Calculated properties

| formula | space group | method | result | measured |
|---|---|---|---|---|
| ZnSnAsP | I212121, orthorhombic | r2SCANh | net moment 0.0 μB/atom | - |
| KTlO2 | R-3m | r²SCAN | density 7.28 g/cm³; energy above competing phases -131 meV/atom; cohesive energy 3.34 eV/atom | - |
| Na2AuBi | F-43m | r²SCAN | volume 23 Å³/atom | - |
| MnMoO4 | Cmcm, orthorhombic | GGA-PBE | volume 14 Å³/atom | MnMoO4 (C2/m): volume = 14.23 Å³/atom (diffraction) |